Volume: calculated and measured

### α-Sm (R-3m)
| source | value | notes |
|---|---|---|
| lab | 33.12 Å³/atom | diffraction |
| optB86b-vdW | 32.38 Å³/atom | calculated |
| r2SCAN0 | 35.92 Å³/atom | calculated |
| PBE0 | 35.54 Å³/atom | calculated |
| vdW-DF-cx | 31.83 Å³/atom | calculated |
| r2SCAN meta-GGA | 34.46 Å³/atom | calculated |
| DFT (PBEsol) | 31.84 Å³/atom | calculated |
| BLYP | 35.38 Å³/atom | calculated |
| OFR2 | 32.96 Å³/atom | calculated |

### C5H2S4 (P212121)
| source | value | notes |
|---|---|---|
| lab | 15.96 Å³/atom | 294 K, diffraction |
| r2SCAN+rVV10 | 15.23 Å³/atom | calculated |

### Rb2NiF6 (Fm-3m)
| source | value | notes |
|---|---|---|
| lab | 16.83 Å³/atom | diffraction |
| DFT-LDA | 14.8 Å³/atom | calculated |
| DFT (PBEsol) | 16.44 Å³/atom | calculated |
| MACE-MPA-0 (machine-learned potential) | 18.32 Å³/atom | calculated |
| LAK | 16.12 Å³/atom | calculated |
| PET-OMAD-S (machine-learned potential) | 16.65 Å³/atom | calculated |
| DFT (PBE) | 17.84 Å³/atom | calculated |
| r2SCAN meta-GGA | 16.5 Å³/atom | calculated |
| AM05 | 17.61 Å³/atom | calculated |

### C8H8N2O2 (C2/c)
| source | value | notes |
|---|---|---|
| lab | 9.64 Å³/atom | 173 K, diffraction |
| lab | 9.38 Å³/atom | 133 K, diffraction |
| r2SCAN+D4 | 8.87 Å³/atom | calculated |
| HSE06+D3(BJ) | 9.303 Å³/atom | calculated |
| r2SCAN+D3(BJ) | 8.958 Å³/atom | calculated |
| rVV10 | 9.037 Å³/atom | calculated |

### C6H18N4O4 (P21/c)
| source | value | notes |
|---|---|---|
| lab | 8.65 Å³/atom | 298 K, diffraction |
| r2SCAN+rVV10 | 7.92 Å³/atom | calculated |

### Fe2P2O7 (P21/c)
| source | value | notes |
|---|---|---|
| lab | 10.37 Å³/atom | 296 K, diffraction |
| r2SCAN meta-GGA | 10.98 Å³/atom | calculated |
| PET-OMat-S (machine-learned potential) | 11.5 Å³/atom | calculated |
| HSE06 hybrid DFT | 11.29 Å³/atom | calculated |
| SevenNet-0 (machine-learned potential) | 11.43 Å³/atom | calculated |
| CHGNet 0.3.0 (machine-learned potential) | 11.47 Å³/atom | calculated |
| r2SCAN+rVV10 | 10.86 Å³/atom | calculated |
| r2SCAN+U | 11.09 Å³/atom | calculated |
| DFT (PBEsol) | 10.83 Å³/atom | calculated |

### Ba2P2S6 (P21/c)
| source | value | notes |
|---|---|---|
| lab | 25.44 Å³/atom | diffraction |
| HSE06 hybrid DFT | 26.72 Å³/atom | calculated |
| HSEsol | 25.33 Å³/atom | calculated |
| DFT (PBE) | 27.07 Å³/atom | calculated |
| MACE-MPA-0 (machine-learned potential) | 27.12 Å³/atom | calculated |
| r2SCAN meta-GGA | 26.43 Å³/atom | calculated |
| r2SCAN+rVV10 | 25.5 Å³/atom | calculated |
| DFT (PBEsol) | 24.96 Å³/atom | calculated |

### C8H9BrN2O3 (P-1)
| source | value | notes |
|---|---|---|
| lab | 10.96 Å³/atom | 298 K, diffraction |
| rVV10 | 10.48 Å³/atom | calculated |
| r2SCAN+D3(BJ) | 10.53 Å³/atom | calculated |
| HSE06+D3 | 10.71 Å³/atom | calculated |
| r2SCAN+D4 | 10.61 Å³/atom | calculated |

### Tutton's salt Rb2Ni(SO4)2·6H2O
| source | value | notes |
|---|---|---|
| lab | 10.93 Å³/atom | 293 K, diffraction |
| r2SCAN meta-GGA | 10.82 Å³/atom | calculated |
| r2SCAN+U | 10.84 Å³/atom | calculated |

### AlPO4 (C2)
| source | value | notes |
|---|---|---|
| lab | 15.72 Å³/atom | diffraction |
| r2SCAN meta-GGA | 16.17 Å³/atom | calculated |

### Sm3Sb5O12 (I-43m)
| source | value | notes |
|---|---|---|
| lab | 16.80 Å³/atom | diffraction |
| r2SCAN meta-GGA | 16.37 Å³/atom | calculated |

### C14H14N4O4 (P-1)
| source | value | notes |
|---|---|---|
| lab | 9.93 Å³/atom | 298 K, diffraction |
| HSE06+D3(BJ) | 9.523 Å³/atom | calculated |
| rVV10 | 9.213 Å³/atom | calculated |
| vdW-DF3-opt2 | 8.982 Å³/atom | calculated |
| PET-OMAD-S+D3(BJ) (machine-learned potential) | 8.872 Å³/atom | calculated |
| PET-MAD-S 1.6+D3(BJ) (machine-learned potential) | 9.231 Å³/atom | calculated |
| r2SCAN+D3(BJ) | 9.147 Å³/atom | calculated |
| r2SCAN+rVV10 | 9.019 Å³/atom | calculated |
| HSE06+D3 | 9.442 Å³/atom | calculated |

### BaI2 (Pnma)
| source | value | notes |
|---|---|---|
| lab | 42.18 Å³/atom | diffraction |
| PBEsol+D3 | 40.13 Å³/atom | calculated |
| r2SCAN meta-GGA | 43.21 Å³/atom | calculated |
| DFT-LDA | 38.55 Å³/atom | calculated |
| DFT (PBE) | 45.31 Å³/atom | calculated |
| PET-OMAD-S (machine-learned potential) | 40.54 Å³/atom | calculated |
| r2SCAN+rVV10 | 47.79 Å³/atom | calculated |
| DFT (PBEsol) | 40.33 Å³/atom | calculated |
| PET-OMat-S+D3(BJ) (machine-learned potential) | 41.65 Å³/atom | calculated |

### Rb2Mo(IO3)6 (R-3)
| source | value | notes |
|---|---|---|
| lab | 15.86 Å³/atom | diffraction |
| r2SCAN meta-GGA | 16.29 Å³/atom | calculated |

### C2H11N9O8 (Cc)
| source | value | notes |
|---|---|---|
| lab | 9.11 Å³/atom | 100 K, diffraction |
| r2SCAN+rVV10 | 8.66 Å³/atom | calculated |

### C8H8BiCl3N4 (P-1)
| source | value | notes |
|---|---|---|
| lab | 13.29 Å³/atom | 100 K, diffraction |
| r2SCAN+rVV10 | 12.87 Å³/atom | calculated |